Compound	Symmetry	Case	Method	Remark	Result	measured
Ta3Nb3C2N4	Cm	-	rev-vdW-DF2	-	electronic DOS in a window of about ±0.4 eV centered on the Fermi energy 0.337 states/eV per atom	-
CoPtPdMn	Pmmm	-	DFT (PBEsol)	not the ground state	net magnetic moment μ 1.50 μ_B/atom	-
RbSrMnO3 (rubidium strontium manganese oxide)	Cmce	-	PBE+U	-	lattice parameter along the a axis 5.918 angstrom; b-axis lattice constant 11.41 angstrom; lattice constant c 12.55 angstrom	-
Mn4GaAlB4 (manganese gallium aluminum boride)	Cmmm	-	MACE-MPA-0 (machine-learned potential)	-	heat of formation -0.42 eV atom⁻¹	-
wurtzite gallium nitride	-	-	GFN1-xTB (tight binding)	without LO-TO splitting	ω_max(Γ) 461 cm⁻¹	highest zone-centre phonon 692 cm⁻¹ (300 K, inelastic x-ray scattering)
Fe-Co-Ni compound Fe2Co3Ni3	Pmmm	-	PET-OMat-S (machine-learned potential)	-	average volume per atom 11.0 Å^3/atom	-
hcp Co	P63/mmc	-	DFT (PBEsol)	-	electronic DOS in a window of about ±0.2 eV centered on the Fermi energy 0.830 states/eV per atom; Fermi velocity averaged over the Fermi surface 3.776 10⁵ m/s; spin polarisation near the Fermi level -63.53 %; maximum site-projected spin moment 1.696 μB	ordered moment 1.71 μB (powder, for Co)
NbPtS2Se2	C2/m	-	DFT (LDA)	-	electronic DOS in a window of about ±0.2 eV centered on the Fermi energy 0.595 states/eV per atom	-
SnGeTe2	-	two-dimensional crystal, +1% biaxial strain in its plane	hybrid DFT (HSE06)	doubtful	CBM depth below vacuum 3.09 eV	-
ScInO3 (scandium indium oxide)	R3c	-	DFT (PBEsol)	-	electron band mass 0.39 m_0	-
HgBiS2 (mercury bismuth sulfide)	P3m1	-	DFT (LDA)	-	electronic DOS in a window of about ±0.2 eV centered on the Fermi energy 0.418 states/eV per atom; Fermi velocity averaged over the Fermi surface 4.356 10⁵ m/s	-
Ni	Fm-3m	-	PW91	-	electronic DOS in a window of about ±0.2 eV centered on the Fermi energy 1.599 states/eV per atom; Fermi velocity averaged over the Fermi surface 2.922 10⁵ m/s; spin polarisation near the Fermi level -78.85 %; maximum site-projected spin moment 0.650 μB	ordered moment 0.6 μB (for Ni, reduced to saturation at 0 K)
Rb2MnTe2 (rubidium manganese telluride)	Ibam	-2.25% biaxial strain in the (001) plane	DFT (PBE)	-	average volume per atom 39.6 Å^3/atom	unstrained Rb2MnTe2 (Ibam): volume 39.08 Å³/atom (diffraction)
LaPtSb (lanthanum platinum antimonide)	P-6m2	-	DFT (r2SCAN)	-	θD from elastic constants 200.9 K	-
calcite-type vanadium borate	R-3c	-	revPBE	-	net magnetic moment μ 0.40 μ_B/atom	saturation moment per atom 0.362 μB (single crystal, static magnetisation)
In2Ga5AlN8 (indium gallium aluminum nitride)	Cm	-	DFT (PBEsol)	-	average volume per atom 12.2 Å^3/atom	-
GeSc2Se2Te2	C2	-	hybrid DFT (HSE06)	-	theoretical bandgap energy 0.80 eV	-
inverse spinel ferroferric oxide	-	-0.8% biaxial strain in the (001) plane	DFT (PBEsol)	-	theoretical bandgap energy 0.00 eV	-
NaLaRu2O6	Amm2	+1% biaxial strain in the (001) plane	DFT (PBE)	-	lattice parameter along the a axis 7.479 angstrom; b-axis lattice constant 3.264 angstrom; lattice constant c 9.894 angstrom; mass per unit volume 6.326 g cm⁻³; average nearest-neighbor distance 2.094 angstrom; d_min(O–first shell) 1.877 angstrom	-
Ga5AlN6 (gallium aluminum nitride)	R3	-0.8% biaxial strain in the (0001) plane	DFT (LDA)	-	electron band mass 0.20 m_0	-
rock salt vanadium nitride	Fm-3m	on the lattice of VO	DFT (PBE)	-	electronic DOS in a window of about ±0.2 eV centered on the Fermi energy 0.931 states/eV per atom; Fermi velocity averaged over the Fermi surface 4.045 10⁵ m/s; maximum site-projected spin moment 0.000 μB	-
TiSiO4 (titanium orthosilicate)	C2221	on the lattice of GeSiO4	optB88-vdW	doubtful	harmonic mean of the directional hole effective masses 2.886 m_0	-
ZrCo3B2 (zirconium cobalt boride)	P6/mmm	+2% uniaxial strain along [11-20]	DFT (PBEsol)	-	average volume per atom 10.1 Å^3/atom	unstrained ZrCo3B2 (P6/mmm): volume 10.39 Å³/atom (diffraction)
Ge2SbGaTe5	P3m1	-4.5% biaxial strain in the (0001) plane, other dimensions held	rev-vdW-DF2	-	theoretical bandgap energy 0.00 eV	-